First-principles data

r²SCAN predicts that Hf3CoPd2Al3 (P-62m, hexagonal) has an interband imaginary permittivity ε″ at 0.5 eV of 32, an interband imaginary permittivity ε″ at 0.75 eV of 31, an interband imaginary permittivity ε″ at 1 eV of 21, an interband imaginary permittivity ε″ at 1.25 eV of 21, an interband imaginary permittivity ε″ at 1.5 eV of 30 and an interband imaginary permittivity ε″ at 2 eV of 32.
r²SCAN gives YMgAu2Zn2 (P-3m1, trigonal) a nearest-neighbour Au–Zn distance of 2.58 Å, a nearest-neighbour Mg–Zn distance of 2.92 Å and a nearest-neighbour Y–Au distance of 3.14 Å.
r²SCAN gives ScRu4Ge3 (I4/mmm, tetragonal) an optical reflectivity R at 450 nm of 49 %, an optical reflectivity R at 550 nm of 48 %, an optical reflectivity R at 633 nm of 45 % and an optical reflectivity R at 650 nm of 45 %.
HSE gives CsLiPuBr6 (P-31c, trigonal) a calculated lowest direct bandgap of 2.25 eV.
r2SCAN+U+rVV10 shifted to the HSE06 gap predicts that PaVCl6 (C2/m, monoclinic) has a n (E ∥ b, λ = 589 nm) of 1.79, a refractive index n for 589 nm light polarised at 34° to the c axis of 1.87 and a refractive index at 589 nm for light polarized at 51° to a of 1.90.
When SrRuO3 (orthorhombic perovskite, Pnma) is measured, the bulk modulus is 192 GPa (powder, 300 K, high-pressure XRD equation of state). r²SCAN predicts that SrRuO3 (P63mc, hexagonal) has a hydrostatic pressure coefficient of the energy gap of -24.7 meV/GPa, a calculated change in band gap per unit volumetric strain of 1.68 eV, a calculated derivative of the smallest direct gap with respect to ln V of 0.88 eV, a logarithmic derivative of the magnetic moment with respect to volume of 0.66 and an incompressibility K of 67.9 GPa.
r²SCAN gives SrAu10Ge2 (Fmmm, orthorhombic) a plasma energy of 4.91 eV, a root mean square (RMS) electron velocity on the Fermi surface of 7.71 ×10⁵ m/s, a ρλ of 16.7 ×10⁻¹⁶ Ω m², a min. plasma freq. of 4.36 eV, a maximum plasma frequency of 5.62 eV and a product of bulk resistivity and mean free path (ρ_0λ) along the optimal axis of 13.2 ×10⁻¹⁶ Ω m².
r2SCAN+rVV10 shifted to the HSE06 gap gives RbPdAsS4 (I4/mcm) a long-wavelength refractive index of 2.15, an electronic part of the relative permittivity (ε_el) of 4.64, a real part of the complex refractive index at 589 nm of 2.27, a static electronic birefringence of 0.440, an optical birefringence at 589 nm of 0.543 and an Abbe number (ν_d) of 12.
r2SCAN+rVV10 gives Rb2K5O2Br3 (I4/mmm, tetragonal) an electron density-of-states effective mass of 0.41 m_e, a conduction band effective density of states N_c at room temperature of 6.5e+18 per cm³, an energy separation to the next conduction band of 0.80 eV, a hole effective mass of 1.9 m_e, a m_dh* of 5.2 m_e and a N_v at room temperature of 3e+20 per cm³.
r²SCAN predicts that BaAc2ZnO5 (I4/mcm, tetragonal) has a magnitude of C_Q(Zn) of 13.9 MHz, a highest Zn NQR frequency of 4.17 MHz, an EFG V_zz (Ac) of 17.3 ×10²¹ V/m² and an Ac-site field-gradient asymmetry parameter of 0.36.
r2SCAN+U shifted to the HSE06 gap gives Sc2GaVO6 (R3, rhombohedral) a long-wavelength refractive index of 2.03, an electronic part of the relative permittivity (ε_el) of 4.11, a real part of the complex refractive index at 589 nm of 2.07, a static electronic birefringence of 0.057, an optical birefringence at 589 nm of 0.061 and an Abbe number (ν_d) of 34.
r2SCAN + spin-orbit coupling predicts that MoF6 (Pnma) has a valence-band spin splitting Δ_v of 0.00 meV, a spin-splitting coefficient α_VB of 0.00 eV Å, a CB spin splitting of 0.00 meV and a spin-splitting coefficient α for conduction electrons of 0.00 eV Å.
r²SCAN predicts that SrCaPd2Ga4 (Amm2) has a color coordinate L* of 77, a CIE a* of 7, a color parameter b* of 1 and a C* (CIELAB color) of 7.
r2SCAN + spin-orbit coupling predicts that Cu2CdGeSe4 (Pmn21) has a valence-band spin splitting Δ_v of 0.00 meV, a spin-splitting coefficient α_VB of 0.25 eV Å, a CB spin splitting of 0.00 meV and a spin-splitting coefficient α for conduction electrons of 0.30 eV Å.
r²SCAN gives La3RhC4 (C2/m, monoclinic) a La 5d electron count per atom (filled states) of 2.0, an occupied La 5d band center relative to the Fermi level of -2.78 eV, a La 4f electron count per atom (filled states) of 0.2, an occupied La 4f band center relative to the Fermi level of -2.50 eV, a Rh 4d electron count per atom (filled states) of 8.1 and an occupied Rh 4d band center relative to the Fermi level of -3.29 eV.
r²SCAN gives ScMnRuSi2 (I-4m2) a color coordinate L* of 77, a CIE a* of 2, a color parameter b* of 2 and a C* (CIELAB color) of 3.
r2SCAN+U gives UP2O7 (P1) a valence band edge splitting ΔE_v between spin channels of 2.17 eV and an opposite-spin conduction band edge above the CBM of 0.83 eV.
r²SCAN predicts that TaNi9Al2 (P4/mmm, tetragonal) has a density of states at the Fermi energy including spin-orbit interaction of 0.46 per eV per atom and a cohesive energy with SOC of 5.07 eV/atom.
r2SCAN+rVV10 predicts that La2IrTe (R3m, rhombohedral) has a σ_abs/V for a small spherical nanoparticle in water at λ = 400–700 nm of 8.1 μm²/μm³ and a σ_abs/V for a small spherical nanoparticle in water at λ = 700–1350 nm of 5.1 μm²/μm³.
r²SCAN predicts that RbFeCrS3 (P21/m) has a nearest-neighbour Fe–S distance of 2.25 Å, a nearest-neighbour Cr–S distance of 2.37 Å and a nearest-neighbour Rb–S distance of 3.27 Å.
In the lab, C8H9N3O2 (P-1) shows a volume of 9.11 Å³/atom (120 K, diffraction). r2SCAN+rVV10 predicts that C8H9N3O2 (P-1, triclinic) has a cell volume per atom of 9 Å^3/atom.
In the lab, PrH2 (Fm-3m) shows a density of 5.65 g/cm³. r²SCAN predicts that fluorite-type PrH2 has a shear modulus of elasticity of 42.8 GPa, an elastic modulus of 107 GPa, a Poisson's ratio (μ) of 0.25, a density ρ of 5.53 g/cm³, an incompressibility K of 71.6 GPa and an A_U of 0.68.
r2SCAN shifted to the HSE06 gap + spin-orbit coupling predicts that BaH2At (Fmmm, orthorhombic) has a lowest photon energy with direct absorption coefficient α_dir ≥ 1 μm⁻¹ of 3.80 eV, a calculated excess of the optical onset over the energy gap of 0.51 eV, a lowest photon energy with direct absorption coefficient α_dir ≥ 10 μm⁻¹ of 4.04 eV, a direct absorption coefficient at 589 nm of 0.00 per μm and an ideal solar cell efficiency for a 0.5 μm thick absorber with direct absorption only of 0.4 %.
r²SCAN gives Zr12TaIn3 (P4/mmm, tetragonal) a real part of the relative permittivity at 633 nm of -4.2 and an imaginary part of the dielectric constant at a wavelength of 633 nm of 22.
r²SCAN gives Sc6Ge2SiSe3 (C2/m) a mean interband ε″ (800–2500 nm) of 16.
Experimentally, Os2Ge3 (Pbcn) has a volume of 14.96 Å³/atom (diffraction). r²SCAN gives Os2Ge3 (Pbcn, orthorhombic) a cell volume per atom of 15 Å^3/atom.
r2SCAN+rVV10 gives Tl2TeBr6 (P4/mnc, tetragonal) an electron effective mass m* of 0.57 m_e.
r²SCAN predicts that Ta2Co2GaSb (I-42d, tetragonal) has a calculated lowest direct energy gap with spin–orbit effects of 1.14 eV.
r²SCAN gives SmTl (Pm-3m) a single-crystal elastic constant C11 of 70.1 GPa, a single-crystal elastic constant C12 of 55.1 GPa and a single-crystal elastic constant C44 of 34.8 GPa.
r²SCAN predicts that Fe2IrPt (Cmmm) has a net magnetic moment μ of 0.0 μB/atom.
r²SCAN predicts that Ba3Mg8Zn3 (Immm, orthorhombic) has a single-crystal elastic constant C11 of 58.4 GPa, a single-crystal elastic constant C12 of 17.4 GPa, a single-crystal elastic constant C13 of 18.2 GPa, a single-crystal elastic constant C22 of 30.8 GPa, a single-crystal elastic constant C23 of 16.0 GPa and a single-crystal elastic constant C33 of 54.6 GPa.
HSE predicts that C8H24Cl4N2Pb (Cmc21) has a calculated lowest direct bandgap of 4.05 eV, a calculated E_gap with SO coupling of 3.04 eV and a calculated lowest direct energy gap with spin–orbit effects of 3.05 eV.